Calculated properties

1. InGaSSe, sheet, +0.75% biaxial strain in its plane: SevenNet-0 (machine-learned potential) lowest optical phonon at the zone centre (negative if imaginary) 34.11 cm⁻¹
2. HgO$_{2}$ (space group Pa$\bar{3}$): PBE lowest optical phonon at the zone centre (negative if imaginary) 41.10 cm⁻¹
3. CdSnNSb (space group P3m1): PET-OMat-S (machine-learned potential) lowest optical phonon at the zone centre (negative if imaginary) 48.43 cm⁻¹
4. MoB$_{2}$ (space group P6$_{3}$/mmc): PBEsol lowest optical phonon at the zone centre (negative if imaginary) 119.4 cm⁻¹
5. CrTaO$_{4}$ (space group Cmmm): PBE (remark: doubtful) lowest optical phonon at the zone centre (negative if imaginary) 61.93 cm⁻¹
6. InGaAlP$_{3}$ (space group P3m1): PET-OMat-S (machine-learned potential) lowest optical phonon at the zone centre (negative if imaginary) 58.48 cm⁻¹
7. SnSi$_{2}$S$_{6}$ (space group C2): PBE lowest optical phonon at the zone centre (negative if imaginary) 20.75 cm⁻¹
8. HfNbN$_{2}$ (space group P$\bar{6}$m2), +2% axial strain along [11$\bar{2}$0] at fixed cross-section: PBEsol lowest optical phonon at the zone centre (negative if imaginary) 130.1 cm⁻¹
9. hcp Cd, P = 2 GPa: PBEsol lowest optical phonon at the zone centre (negative if imaginary) 43.07 cm⁻¹
10. Zr$_{10}$Al$_{3}$P$_{3}$ (space group P$\bar{6}$2m): SevenNet-0 (machine-learned potential) lowest optical phonon at the zone centre (negative if imaginary) 60.47 cm⁻¹
11. Cd$_{2}$Zn$_{4}$S$_{3}$Te$_{3}$ (space group Cm): Stillinger-Weber (force field) lowest optical phonon at the zone centre (negative if imaginary) 61.25 cm⁻¹
12. Al$_{2}$AsSb (space group P$\bar{4}$m2), -2% (001) biaxial strain: PBE lowest optical phonon at the zone centre (negative if imaginary) 75.64 cm⁻¹
13. Mg$_{5}$Zn$_{3}$SSe$_{7}$ (space group R3m): PET-OMat-S (machine-learned potential) lowest optical phonon at the zone centre (negative if imaginary) 22.68 cm⁻¹
14. In$_{2}$AlP$_{3}$ (space group P3m1), +1% (11$\bar{2}$0) biaxial strain: PBE lowest optical phonon at the zone centre (negative if imaginary) 50.81 cm⁻¹
15. 2H-SiGe, +3.6% (0001) biaxial strain: vdW-DF-cx lowest optical phonon at the zone centre (negative if imaginary) 64.53 cm⁻¹
16. WNi (space group P4/mmm), +0.8% biaxial strain in the (001) plane: CHGNet 0.3.0 (machine-learned potential) lowest optical phonon at the zone centre (negative if imaginary) 133.2 cm⁻¹
17. Sn$_{7}$Si$_{3}$ (space group R3m): SevenNet-l3i5 (machine-learned potential) lowest optical phonon at the zone centre (negative if imaginary) 23.66 cm⁻¹
18. HgZnS$_{2}$ (space group P3m1): SevenNet-0 (machine-learned potential) lowest optical phonon at the zone centre (negative if imaginary) 23.42 cm⁻¹
19. TiSnS4, sheet, on the lattice of ZrSnS4: PBE lowest optical phonon at the zone centre (negative if imaginary) -137.2 cm⁻¹
20. Ir3Ni5 (space group Cmm2): PET-OMat-S (machine-learned potential) lowest optical phonon at the zone centre (negative if imaginary) 89.52 cm⁻¹
21. ScAlO$_{3}$ (space group I4/mcm): PBE lowest optical phonon at the zone centre (negative if imaginary) -283.2 cm⁻¹
22. ilmenite NaSbO3 (space group R-3), +2.4% biaxial strain in the (0001) plane: PBE lowest optical phonon at the zone centre (negative if imaginary) 142.6 cm⁻¹, mean electronic relative permittivity 3.433, long-wavelength refractive index (mean over directions) 1.853, birefringence (extraordinary less ordinary index) -0.274; vs measured: unstrained NaSbO3 (R-3): refractive index = 1.75 (powder, commercial grade, about 95% pure), size of the birefringence = 0.21 (at 589 nm, optically negative, rotary compensator)
23. TaCoAl (space group Cmmm): MACE-MPA-0 (machine-learned potential) lowest optical phonon at the zone centre (negative if imaginary) 84.93 cm⁻¹
24. Y$_{2}$CuGa$_{8}$ (space group P4/mmm): PET-OMat-S (machine-learned potential) lowest optical phonon at the zone centre (negative if imaginary) 57.13 cm⁻¹